Crystal & Space group & System & observed & Theory & Remark & Result \\
\hline
Sc2InYN4 & R-3m & - & - & optB86b-vdW & - & calculated band gap 0.73 eV \\
La2Co4B2SiGe & Amm2 & - & - & GGA-PBEsol & - & average volume per atom 14.6 Å^3/atom \\
W$_{2}$CdBaO$_{8}$ & I$\bar{4}$m2, #119 & - & - & r2SCAN+rVV10 & - & average volume per atom 16.6 Å^3/atom \\
3R-AlCuO$_{2}$ & - & -0.8% uniaxial strain along [11-20] & unstrained AlCuO2 (R-3m): volume 10.04 Å³/atom (diffraction) & r²SCAN & - & average volume per atom 9.8 Å^3/atom \\
BiLaRb$_{2}$Te$_{3}$S & Pm, #6 & - & - & GGA-PBEsol & - & B$_{0}$ 28 GPa \\
OsNbP & F$\bar{4}$3m, #216 & - & - & MACE-MPA-0 (machine-learned potential) & - & ΔH$_{f}$ -0.20 eV per atom \\
VSe & P6$_{3}$/mmc, #194 & +2% uniaxial strain along [0001], other dimensions held & - & GGA-PBEsol & not the ground state; without LO-TO splitting & highest Γ-point phonon frequency 244 cm-1 \\
ZnSr$_{2}$O$_{3}$ & Immm, #71 & - & - & vdW-DF-cx & - & lowest q = 0 optical phonon frequency ν$_{opt}$ (minus sign if imaginary) -59.35 cm-1 \\
Zn$_{2}$MgLa & Amm2, #38 & - & - & rev-vdW-DF2 & doubtful: it includes the strain energy of another functional's geometry & ΔH$_{f}$ -0.22 eV per atom \\
Ga2TeS2 & I41md & - & - & r²SCAN & - & mass density 4.220 g/cm³; average nearest-neighbor distance ⟨d$_{NN}$⟩ 2.350 angstrom; a-axis length 7.139 angstrom; cell length c 10.23 angstrom; average distance from S to its 2 nearest neighbors 2.322 angstrom; average distance from Te to its 2 nearest neighbors 2.561 angstrom \\
HfTa$_{2}$C$_{2}$Si & I4mm, #107 & on the lattice of Ta2NbC2Si & - & r²SCAN & - & average nearest-neighbor distance ⟨d$_{NN}$⟩ 2.258 angstrom; average of the 5 shortest interatomic distances from the Hf site 2.207 angstrom \\
ZnGeAs$_{2}$ & R3m, #160 & - & ZnGeAs2 (chalcopyrite, I-42d): density 5.32 g/cm³ & r²SCAN & - & mass density 5.250 g/cm³; average nearest-neighbor distance ⟨d$_{NN}$⟩ 2.421 angstrom; a-axis length 4.019 angstrom; cell length c 19.52 angstrom; average of the 4 shortest interatomic distances from the Ge site 2.498 angstrom \\
B2NP & P3m1 & +3% biaxial strain in the (10-10) plane & - & N12 & - & calculated band gap 0.23 eV \\
Mg$_{2}$SeTe & R3m, #160 & - & - & r²SCAN & - & calculated band gap 2.37 eV \\
Ru$_{4}$Mo$_{3}$V & P$\bar{6}$m2, #187 & - & - & MACE-MPA-0 (machine-learned potential) & - & arithmetic mean of the Voigt and Reuss shear moduli 64.94 GPa; VRH-averaged elastic modulus E 179.5 GPa; c$_{11}$ 345.5 GPa; c$_{12}$ 201.1 GPa; c$_{13}$ 192.9 GPa; c$_{33}$ 423.6 GPa \\
InRuZr$_{2}$ & P4/mmm, #123 & at 16 GPa & - & r²SCAN & - & change in cell volume -9.894 % \\
AgLaMgP$_{2}$ & P3m1, #156 & - & - & PET-OMAD-S (machine-learned potential) & - & B$_{0}$ 75 GPa \\
AuAgBa$_{2}$O$_{4}$ & C2/m, #12 & - & - & HSE & - & lowest q = 0 optical phonon frequency ν$_{opt}$ (minus sign if imaginary) 45.51 cm-1 \\
CaN2Cl2 & C2/m & +2.4% biaxial strain in the (001) plane & - & vdW-DF3-opt2 & without LO-TO splitting & highest Γ-point phonon frequency 2359 cm-1 \\
ZrGe & Fm$\bar{3}$m, #225 & - & - & rSCAN & - & ΔH$_{f}$ -0.86 eV per atom \\
perovskite MgKF$_{3}$ & - & - & - & GGA-PBEsol & - & conduction-band effective mass 0.51 m_e \\
Sn$_{4}$NiCu & P4/mmm, #123 & - & - & SevenNet-0 (machine-learned potential) & - & B$_{0}$ 63 GPa \\
Pb$_{3}$MgO$_{4}$ & P$\bar{4}$3m, #215 & - & - & r²SCAN & - & mass density 7.794 g/cm³; average nearest-neighbor distance ⟨d$_{NN}$⟩ 2.171 angstrom; a-axis length 5.328 angstrom; average of the 4 shortest interatomic distances from the Pb site 2.417 angstrom \\
WZrSSe$_{3}$ & P3m1, #156 & - & - & GFN1-xTB (tight binding) & doubtful: it relaxed to a cell whose proportions differ from the given one's by over 8% & B$_{0}$ 53 GPa \\
BaCaSiBi & Pmmm & - & - & r2SCAN+SOC & - & average volume per atom 31.4 Å^3/atom \\
La6InPb3 & Pmm2 & - & - & vdW-DF-cx & doubtful & electronic DOS in a window of about ±0.2 eV centered on the Fermi energy 1.142 states/eV per atom \\
PbPdBr$_{6}$ & R$\bar{3}$m, #166 & - & - & GGA-PBEsol & without LO-TO splitting & highest Γ-point phonon frequency 238 cm-1 \\
MgBi2F8 & C2/m & - & - & GGA-PBEsol & - & conduction-band effective mass 1.40 m_e \\
AuAgNi$_{2}$ & P2/m, #10 & - & - & GGA-PBEsol & - & isotropic Poisson ratio (VRH) 0.347; speed of sound (longitudinal, polycrystalline) 4.498 km/s; S-wave velocity of the polycrystalline material 2.180 km/s; θ$_{D}$ from the mean sound velocity 304.4 K \\
Ga$_{4}$NP$_{2}$Sb & P3m1, #156 & -2% uniaxial strain along [1-100] & - & MACE-MPA-0 (machine-learned potential) & - & total energy per atom referenced to zero strain 1.347 meV/atom; uniaxial stress (tension positive) -1.131 GPa \\
RhTa & P2$_{1}$/m, #11 & - & - & WC & - & electronic DOS in a window of about ±0.4 eV centered on the Fermi energy 0.741 states/eV per atom \\
K2Mg2PSb & P4mm & - & - & HSE & - & calculated direct band gap 1.928 eV \\